With r2SCAN, we obtain for ZnS (P63mc) (+1.6% biaxial strain in the (0001) plane) a computed band gap of 2.54 eV. Experiment gives unstrained ZnS (phase not stated) a band gap of 3.68 eV (300 K, direct). With PET-OMAD-S (machine-learned potential), we obtain for Zn6S5Te (Cm) an enthalpy of formation of -0.72 eV atom⁻¹. Calculations on La2ScAlO6 (P4/mmm) (under an applied pressure of 10 GPa) with GW (G0W0 from PBE) yield a computed direct gap Eg,dir of 4.233 eV. Calculations on AgNiAl3 (P3m1) with SevenNet-0 (machine-learned potential) yield a lowest zone-centre optic mode frequency (negative when imaginary) of 104.6 cm⁻¹. Calculations on LiBaP (P-6m2) with PBE yield a V/N of 25.4 Å³/atom. Calculations on Sr2HfRuO6 (I4/m) (biaxially strained by +2% in the (001) plane) with PBE yield a net magnetic moment μ of 0.20 μ_B/atom. Calculations on MgCr6Al2GaAs3 (P-6m2) ((0001) in-plane biaxial strain of +1%, no out-of-plane cell relaxation) with PBE yield a N(E) within ~0.4 eV of EF of 0.748 states/eV per atom, a strain energy of 3.213 meV/atom and an avg. in-plane stress (+ = tension) of 3.648 GPa. Calculations on ordered Sn0.25Si0.25Ge0.5 (Pmm2) with PBEsol yield an enthalpy of formation of 0.23 eV atom⁻¹. With PBEsol, we obtain for tetragonal SrSnO3 (I4/mcm) a computed band gap of 1.82 eV. As measured, SrSnO3 (Pnma) has a band gap of 3.93 eV. With r2SCAN, we obtain for Ag3Bi2PSe6 (P-3m1) a density of 7.426 g cm⁻³, a mean nearest-neighbour distance of 2.828 angstrom, an a of 4.044 angstrom, a length of lattice vector c of 19.68 angstrom and an average P-site bond length (6 nearest neighbors) of 2.713 angstrom. With GFN1-xTB (tight binding), we obtain for HfSi3C4 (R3m) (remark: doubtful: the cell is unstable against strain in DFT) a second-order elastic constant C44 of 10.43 GPa and a ν_VRH of 0.369. With WC, we obtain for a two-dimensional (2D) nanosheet of FeCl2 (ferrous chloride) a work function of 5.38 eV. With MACE-MPA-0 (machine-learned potential), we obtain for IrAl2 (P4/mmm) (under uniaxial strain of +1.5% in the [110] direction, other dimensions fixed) a lowest zone-centre optic mode frequency (negative when imaginary) of 150.9 cm⁻¹. Calculations on GeSb2Se4 (I-4m2) (under an applied pressure of 4 GPa) with LDA yield an a of 5.510 angstrom, a length of lattice vector c of 10.80 angstrom, a density of 6.402 g cm⁻³ and a mean nearest-neighbour distance of 2.707 angstrom. Calculations on Hf5VC4 (P-3m1) with PBE (remark: doubtful: the k-mesh, or the interpolation on it, may be too coarse) yield a N(E) within ~0.2 eV of EF of 0.334 states/eV per atom. Calculations on Cs2SnBrClI4 (I4mm) with r2SCAN (remark: doubtful) yield a hole effective mass (harmonic mean over directions) of 0.831 m₀. With PET-OMat-S (machine-learned potential), we obtain for stannite copper cadmium tin selenide an enthalpy of formation of -0.37 eV atom⁻¹. Calculations on ordered W0.25Mo0.75Se0.25Te1.75 (P3m1) (biaxially strained by -1.5% in the (0001) plane) with PBE0@PBE yield a computed direct gap Eg,dir of 2.118 eV. With PET-OMat-S (machine-learned potential), we obtain for CePtSn (Pnma) a V/N of 23.2 Å³/atom. Experiment gives CePtSn (Pna21) a volume of 23.07 Å³/atom (diffraction). With PBE, we obtain for ordered Al0.5Ga0.5Sb (P-4m2) a V/N of 30.2 Å³/atom. With r2SCAN+rVV10, we obtain for Be2RuPt (P4/mmm) (under an applied pressure of 6 GPa) (remark: without LO-TO splitting) a highest Γ-point phonon frequency of 522 cm⁻¹. With PBE, we obtain for BaHgPb (C2/m) (biaxially strained by +3% in the (001) plane) a V/N of 36.3 Å³/atom. Calculations on Ge2SbGaTe5 (P3m1) (+1% biaxial strain in the (0001) plane) with LDA yield a strain energy of 0.983 meV/atom and an avg. in-plane stress (+ = tension) of 0.671 GPa. Calculations on NbWMo (P3m1) (under an applied pressure of 6 GPa) with r2SCAN yield an a of 4.492 angstrom, a length of lattice vector c of 2.757 angstrom, a density of 12.85 g cm⁻³, a mean nearest-neighbour distance of 2.744 angstrom, a minimum first-shell coordination distance d_min of Mo of 2.742 angstrom and a d_max from Mo to its first coordination shell of 2.757 angstrom.